When Na2H(BH4) (space group R3m) is calculated with DFT (r2SCAN), the atomic volume is 11 A^3/atom.
We ran DFT (r2SCAN) on LiTl2GaF6 (space group Fm-3m) and found that its atomic volume is 14 A^3/atom.
When Fe₃Ga₃Si₂ (space group P1̄, #2) is calculated with DFT (r2SCAN), the atomic volume is 13 A^3/atom.
When FeAl₃Si₂ (space group Pbcn, #60) is calculated with DFT (PBEsol), the atomic volume is 14 A^3/atom.
We ran DFT (r2SCAN) on Li₅Fe₃Ti₂O₁₀ (space group P1, #1) and found that its atomic volume is 9 A^3/atom.
When VO (space group Pmmn, #59) is calculated with hybrid DFT (HSE06), the atomic volume is 10 A^3/atom. Experimentally, VO (Fm-3m) has a volume of 8.74 Å³/atom (diffraction).
We ran DFT (r2SCAN) on Sc5ZrCo4 (space group Cm) and found that its atomic volume is 18 A^3/atom.
We ran DFT (r2SCAN) on Fe₃Pd₄ (space group I4/mmm, #139) and found that its atomic volume is 14 A^3/atom.
When Li₃Ni₄Cu (space group Pmna, #53) is calculated with DFT (r2SCAN), the atomic volume is 11 A^3/atom.
We ran DFT (r2SCAN) on CaRu2Ga3 (space group Cmcm) and found that its atomic volume is 18 A^3/atom.
We ran DFT (r2SCAN) on RbAlP (space group C2/m, #12) and found that its atomic volume is 26 A^3/atom.
We ran r2SCAN+rVV10 on KCu₂NbS₄ (space group Ama2, #40) and found that its atomic volume is 23 A^3/atom.
When Sr₃OTe₂ (space group C2/c, #15) is calculated with DFT (r2SCAN), the atomic volume is 32 A^3/atom.
We ran DFT (r2SCAN) on Li₂MgH₄ (space group Pbam, #55) and found that its atomic volume is 9 A^3/atom.
We ran DFT (r2SCAN) on elpasolite Rb₂NaAlF₆ and found that its atomic volume is 14 A^3/atom.
We ran DFT (r2SCAN) on Na₅InCl₈ (space group Cmmm, #65) and found that its atomic volume is 25 A^3/atom.